DFT results

At the PET-OMat-S (machine-learned potential) level, Pt2NiRu5 [#139] shows a cell volume per atom of 13.9 Å3/atom.
As measured, GaSb (F-43m) has a highest zone-centre phonon of 226 cm⁻¹ (by Raman scattering, on a bulk sample). At the r2SCAN level, GaSb [#225] (remark: without LO-TO splitting) shows an ω_max(Γ) of 113 cm^-1.
According to GW (G0W0 from HSE06), LiNbO2 [P63/mmc] (-1% uniaxial strain along [11-20]) has a theoretical lowest direct bandgap of 2.649 eV.
At the PBEsol level, TiNbRu2 [#225] shows a formation enthalpy of -0.46 eV per atom.
According to optB88-vdW, TiWS2Te2 [#187] has a cell volume per atom of 22.4 Å3/atom.
At the r2SCAN level, BaPdIn2 [#63] (remark: without LO-TO splitting) shows an ω_max(Γ) of 154 cm^-1.
According to PBEsol, RbNaZnO2 [#107] (remark: doubtful) has a hole effective mass (harmonic mean over directions) of 1.973 m₀.
At the r2SCAN level, BaSrCuAs2 [#36] (+4.5% shear, axes [001] and [010]) (remark: doubtful: it relaxed to a cell whose proportions differ from the given one's by over 8%) shows a frequency of the lowest Γ-point optical mode (negative values denote imaginary frequencies) of 43.17 cm^-1.
According to r2SCAN+D4+SOC, FrLi3S2 [P-3m1] (-2% biaxial strain in the (10-10) plane) has a theoretical lowest direct bandgap of 3.175 eV.
At the PBEsol level, MgCd3S3Se [#8] shows a θD^el of 223.4 K.
According to LDA (VWN), TaMoCo6 [#187] (fixed TaMoRh6 cell) has a net magnetic moment μ of 0.35 Bohr magnetons per atom.
At the r2SCAN level, Sc2VMoGa2 [#115] (remark: without LO-TO splitting) shows an ω_max(Γ) of 271 cm^-1.
At the OFR2 level, LaPdZn2Al [#44] shows a N(E) within ~0.2 eV of EF of 0.702 states/eV per atom.
According to vdW-DF2, YZr2N3 [#164] has a N(E) within ~0.2 eV of EF of 0.306 states/eV per atom, a G_Hill of 127.4 GPa, an E_Hill of 313.8 GPa, a C11 of 355.7 GPa, a C12 of 107.6 GPa and a C13 of 116.6 GPa.
At the r2SCAN level, Be2Nb [#191] shows a N(E) within ~0.2 eV of EF of 0.351 states/eV per atom, a ⟨vF⟩ of 5.145 10⁵ m/s, an intraband plasma frequency ωp (isotropic average) of 4.803 eV, a ħω_p,ab of 3.305 eV, a Drude ħω_p (c-axis component) of 6.882 eV and a ρ0λ averaged over transport directions of 11.96 10⁻¹⁶ Ω m².
According to r2SCAN, BaHfAs2O8 [C2/m] (at 4 GPa) has a cell volume per atom of 14.6 Å3/atom.
According to PET-OMat-S (machine-learned potential), Ca6Mg2CuAg3 [#107] has a cell volume per atom of 27.1 Å3/atom.
At the PBEsol level, NaBC [P-6m2] shows a C13 of 4.09 GPa, a C33 of 221.6 GPa, a C44 of 47.36 GPa, a Poisson's ratio (Hill) of 0.187, a polycrystalline P-wave velocity of 10.36 km/s and an isotropic aggregate VS of 6.425 km/s.
At the SevenNet-l3i5 (machine-learned potential) level, Ir2AgZn4 [Cmmm] shows a bulk modulus B0 of 141 GPa.
At the r2SCAN level, BeZnS2 [P-4m2] (-1.5% uniaxial strain along [001]) shows a length of lattice vector a of 3.628 Å, a c lattice constant of 5.108 Å, a theoretical density of 3.420 g cm⁻³, a mean nearest-neighbor separation of 2.181 Å, a distance from beryllium to the closest atom in its first coordination shell of 2.141 Å and a longest Be bond length in the first coordination shell of 2.141 Å.
As measured, MgO (Fm-3m) has a static permittivity of 9.83 (300 K, capacitance at 1 kHz). According to r2SCAN+D3(BJ), MgO [#87] has a static dielectric constant κ of 4.8.
At the PBEsol level, YNiHgSi2 [I-4m2] shows a N(E) within ~0.2 eV of EF of 0.243 states/eV per atom.
At the PBEsol level, Cu2HgPbS4 [#121] ((001)-plane biaxial strain: +2%, cell clamped out of plane) shows a N(E) within ~0.2 eV of EF of 0.337 states/eV per atom, an E_strain of 7.533 meV atom⁻¹ and an average of the two in-plane principal stresses (tension taken as positive) of 2.631 GPa.
According to PBEsol, KBe4As3 [#123] has a C13 of 20.23 GPa, a C33 of 72.01 GPa, a C44 of 22.80 GPa, a Poisson's ratio (Hill) of 0.235, a polycrystalline P-wave velocity of 4.955 km/s and an isotropic aggregate VS of 2.917 km/s.